Calculated properties

| Formula | Symmetry | Theory | Orientation-averaged shear modulus G [GPa] | Aggregate Young's modulus [GPa] | ν (polycrystalline) | Elastic modulus C11 [GPa] | Elastic modulus C12 [GPa] | Elastic modulus C13 [GPa] | experiment |
|---|---|---|---|---|---|---|---|---|---|
| Be4Si2O7(OH)2 | Cmc21 | vdW-DF-cx | 73.8 | 162 | 0.0975 | 199 | 3.7 | 19.7 | - |
| NaAl11O17 | P63/mmc | r2SCAN0 | 78.8 | 206 | 0.305 | 368 | 142 | 73.6 | Young's modulus 210 GPa (β-Al2O3), Poisson's ratio 0.25 (beta alumina, ceramic, nominal composition), C11 338 GPa (beta alumina, single crystal, inelastic neutron scattering), C12 136 GPa (beta alumina, single crystal, optical interferometry) |
| γ-CuBr | - | BEEF-vdW | 10.2 | 28.0 | 0.369 | 42.8 | 31.9 | 31.9 | C11 43.5 GPa, C12 34.9 GPa |
| EuB6 | #221 | optB86b-vdW | 106 | 260 | 0.223 | 442 | 13.7 | 13.7 | C11 415 GPa (single crystal, 200 K, ultrasonic), C12 42 GPa (single crystal, 200 K, ultrasonic) |
| tetragonal CsPb2Br5 | I4/mcm | vdW-DF2 | 7.86 | 20.1 | 0.278 | 28.0 | 19.6 | 8.1 | - |
| B2 TiNi | #221 | BLYP | 21.8 | 62.3 | 0.429 | 159 | 139 | 139 | Young's modulus 83 GPa (austenite, approximate), Poisson's ratio 0.33 (austenite), C11 180 GPa (B2), C12 150 GPa (B2); TiNi (phase not stated): shear modulus 27 GPa (parent (austenite) phase) |
| CoP3 | #204 | HSE06 | 134 | 315 | 0.172 | 350 | 64.5 | 64.5 | - |
| tetragonal WSi2 | #139 | r2SCAN+D4 | 213 | 493 | 0.158 | 460 | 124 | 102 | shear modulus 204 GPa, Young's modulus 468 GPa, Poisson's ratio 0.15 (single crystal, ultrasonic pulse echo at room temperature), C11 442.8 GPa, C12 121.7 GPa, C13 81 GPa |
| LiGdF4 | #88 | rev-vdW-DF2 | 30.5 | 81.1 | 0.329 | 111 | 53.2 | 60.5 | - |
| cubic Mg2Ge | - | vdW-DF2 | 38.4 | 89.3 | 0.164 | 97.2 | 17.8 | 17.8 | shear modulus 46.9 GPa (single crystal, isotropic average of measured single-crystal elastic constants), C11 117.9 GPa, C12 23 GPa (sound velocities) |
| CsCl-type NiAl | - | MS2 | 73.8 | 195 | 0.317 | 219 | 156 | 156 | shear modulus 76 GPa, Young's modulus 206 GPa (B2), Poisson's ratio 0.313 (298 K), C11 212 GPa, C12 143 GPa (B2, single crystal, 298 K) |
| rock-salt SrO | Fm-3m | BEEF-vdW | 54.8 | 134 | 0.224 | 156 | 43.6 | 43.6 | shear modulus 59 GPa (cubic, 293 K, polycrystal average from single-crystal data), Young's modulus 143 GPa (cubic, polycrystal, 293 K, isotropic average from single-crystal data), Poisson's ratio 0.212 (300 K, Hill average of single-crystal elastic constants), C11 173 GPa (NaCl type, single crystal, 298 K), C12 43.5 GPa (cubic, single crystal, 300 K) |